Calculated properties

Q: What does r2SCAN meta-GGA give for Pt₂YSi₂ in I4/mmm?
A: The unit-cell edge length a is 4.174 angstrom and the unit-cell parameter c is 9.821 angstrom.

Task: estimate the DFT-LDA result for perovskite CaHfO3 ((110) film at 0% biaxial strain, space group P-1, pseudocubic axes a ≤ b) (remark: not checked against measurements).
Answer: lattice parameter along the a axis 3.930 angstrom, b-axis length 3.944 angstrom, unit cell parameter c 3.938 angstrom, V per formula unit 61.02 Å³, average bond angle at anions shared by neighboring octahedra 145.0 degrees and maximum angular distortion of the unit cell from 90° 1.0 degrees

Q: What does DFT-LDA give for Hf₀.₅Zr₀.₅O₂ in the polar orthorhombic Pca2_1 phase ((011) film, -2% epitaxial strain, one Hf₁₆Zr₁₆O₆₄ SQS supercell) (remark: not checked against measurements)?
A: The cell parameter a is 5.094 angstrom, the b-axis lattice constant is 5.006 angstrom and the c lattice parameter is 5.007 angstrom.

Task: estimate the DFT (PBEsol) result for yttrium-doped zinc blende AlN, 41.7 at.% on the cation sublattice (0 GPa, Al₂₈Y₂₀N₄₈ quasirandom supercell, single configuration) (remark: not checked against measurements).
Answer: cell parameter a 4.715 angstrom

Task: estimate the r2SCAN meta-GGA result for Mg/Ti co-substituted wurtzite AlN with cation-site fractions of 16.7% Mg and 16.7% Ti ((0001) film, -1% epitaxial strain, one Al₃₂Mg₈Ti₈N₄₈ SQS supercell) (remark: not checked against measurements).
Answer: cell parameter a 3.157 angstrom and c lattice parameter 5.059 angstrom

Task: estimate the DFT (PBEsol) result for Ga-doped rutile TiO₂ with 2 Ga replacing Ti and 1 O vacancy per 8 formula units ((101) film strained to lattice-match RuO₂, minimum-energy configuration among those sampled, P1 space group, ideal rutile coordinate system) (remark: not checked against measurements; for one orientation of the dopants).
Answer: lattice parameter along the a axis 4.606 angstrom, b-axis length 4.468 angstrom, unit cell parameter c 2.985 angstrom, V per formula unit 30.70 Å³ and maximum angular distortion of the unit cell from 90° 1.7 degrees

Q: What does DFT-LDA give for wurtzite ZnO with Ca on 25% of the cation sites ((0001) film at -1% biaxial strain, one quasi-random Zn36Ca12O48 cell) (remark: not checked against measurements)?
A: The cell parameter a is 3.291 angstrom and the c lattice parameter is 5.240 angstrom.

Q: What does DFT (PBEsol) give for Ruddlesden-Popper Sr3Ti2O7 with 1 Zr for Ti in 2 formula units (stress-free, space group C2, the ideal Ruddlesden-Popper cell's axes a ≤ b) (remark: not checked against measurements; its symmetry isn't settled)?
A: The lattice parameter along the a axis is 3.920 angstrom, the b-axis length is 3.920 angstrom, the unit cell parameter c is 20.577 angstrom, the V per formula unit is 158.11 Å³ and the average bond angle at anions shared by neighboring octahedra is 170.8 degrees.

Task: estimate the r2SCAN meta-GGA result for Mg+Hf co-substituted GaN in the zinc blende structure (cation site fractions: Mg 12.5%, Hf 12.5%) (0 GPa, Ga₃₆Mg₆Hf₆N₄₈ quasirandom supercell, single configuration) (remark: not checked against measurements).
Answer: cell parameter a 4.580 angstrom

Task: estimate the r2SCAN meta-GGA result for wurtzite Al₀.₇₅Sc₀.₂₅N with zirconium substituted on 6.25% of cation sites and a compensating cation-vacancy concentration of 2.08% of cation sites ((0001) film, -1% epitaxial strain, one Al₃₂Sc₁₂Zr₃N₄₈ SQS supercell) (remark: not checked against measurements).
Answer: cell parameter a 3.246 angstrom and c lattice parameter 5.004 angstrom

Q: What does DFT-LDA give for wurtzite Al0.67Sc0.33N with Ga on 8.33% of the cation sites ((0001) film at -1% biaxial strain, one quasi-random Al28Sc16Ga4N48 cell) (remark: not checked against measurements)?
A: The cell parameter a is 3.215 angstrom and the c lattice parameter is 5.018 angstrom.

Q: What does DFT (PBEsol) give for perovskite SrTiO₃:Sn (2 Sn_Ti per 8 f.u.) (one SQS supercell, zero stress, Cc symmetry, apc ≤ bpc ≤ cpc) (remark: not checked against measurements)?
A: The lattice parameter along the a axis is 3.928 angstrom, the b-axis length is 3.932 angstrom, the unit cell parameter c is 3.932 angstrom, the V per formula unit is 60.73 Å³, the average bond angle at anions shared by neighboring octahedra is 166.8 degrees and the maximum angular distortion of the unit cell from 90° is 0.3 degrees.

Q: What does r2SCAN meta-GGA give for a random hcp Ti0.917Al0.083 alloy?
A: The cell length a is 2.917 angstrom, the lattice constant c is 4.646 Å, the ⟨r_Al-Al⟩, mean bond length is 2.806 angstrom, the average aluminum-titanium bond length is 2.878 angstrom and the ⟨r_Ti-Ti⟩, mean bond length is 2.897 angstrom.

Task: estimate the RPBE result for PdLa in Cmcm (a < c < b).
Answer: unit-cell edge length a 4.026 angstrom, cell length b 11.274 angstrom and unit-cell parameter c 4.726 angstrom
As measured, it has a = 3.947, b = 11.036, c = 4.663 Å (Guinier powder diffraction, on the paper's own axes).

Task: estimate the DFT-LDA result for rock-salt MgO with 1 Sr for Mg in 16 formula units (stress-free, space group Im-3m, pseudocubic axes a ≤ b ≤ c) (remark: not checked against measurements).
Answer: lattice parameter along the a axis 4.241 angstrom, b-axis length 4.241 angstrom, unit cell parameter c 4.241 angstrom and V per formula unit 19.07 Å³

Task: estimate the r2SCAN meta-GGA result for cobalt monoboride in Pnma (axes b < c < a).
Answer: unit-cell edge length a 5.117 angstrom, cell length b 3.042 angstrom and unit-cell parameter c 3.880 angstrom
In experiments on CoB (Pnma), a = 5.243, b = 3.037, c = 3.948 Å (diffraction, on the paper's own axes).

Q: What does DFT (PBEsol) give for layered hexagonal (held flat) Al0.75Sc0.25N with P on 8.33% of the anion sites (0 GPa, Al₃₆Sc₁₂P₄N₄₄ quasirandom supercell, single configuration) (remark: not checked against measurements)?
A: The cell parameter a is 3.450 angstrom and the c lattice parameter is 4.385 angstrom.

Task: estimate the r²SCAN+rVV10 result for the rutile phase of TiO₂ ((100) film strained 25% of the way to the lattice of MoO2, space group Pnnm, the ideal rutile cell's axes) (remark: not checked against measurements).
Answer: lattice parameter along the a axis 4.574 angstrom, b-axis length 4.650 angstrom, unit cell parameter c 2.908 angstrom and V per formula unit 30.92 Å³

Q: What does DFT-LDA give for layered hexagonal (held flat) Al0.75Sc0.25N with Ga on 50% of the cation sites (stress-free, one quasi-random Ga24Sc12Al12N48 cell)?
A: The cell parameter a is 3.385 angstrom and the c lattice parameter is 4.410 angstrom.

Task: estimate the r2SCAN meta-GGA result for wurtzite Al₀.₇₅Sc₀.₂₅N doped with Be on 18.8% of cation sites and charge-compensated by vacancies on 6.25% of the N sites (0 GPa, Al₂₇Sc₁₂Be₉N₄₅ quasirandom supercell, single configuration) (remark: not checked against measurements).
Answer: cell parameter a 3.245 angstrom and c lattice parameter 4.822 angstrom

Q: What does DFT (PBEsol) give for LiMgPdSn in F-43m?
A: The unit-cell edge length a is 6.428 angstrom.
Measurements on it find a = 6.412 Å (powder X-ray diffraction).

Task: estimate the DFT-LDA result for the polar Pca2₁ phase of ZrO₂ with 3.12 cat.% Mg and compensating vacancies on 1.56% of O sites ((001) film, 0% epitaxial strain, one Zr₃₁MgO₆₃ SQS supercell) (remark: not checked against measurements).
Answer: cell parameter a 5.203 angstrom, b-axis lattice constant 5.014 angstrom and c lattice parameter 5.042 angstrom

Task: estimate the r²SCAN+rVV10 result for w-AlN:In with In at 25% of cation sites (0 GPa, Al₃₆In₁₂N₄₈ quasirandom supercell, single configuration) (remark: not checked against measurements).
Answer: cell parameter a 3.207 angstrom and c lattice parameter 5.160 angstrom

Task: estimate the r²SCAN+rVV10 result for layered hexagonal (held flat) Al0.67Sc0.33N with La on 16.7% of the cation sites (clamped to the wurtzite phase's (0001) plane at +2% biaxial strain, one quasi-random Al24Sc16La8N48 cell) (remark: not checked against measurements).
Answer: cell parameter a 3.485 angstrom and c lattice parameter 4.717 angstrom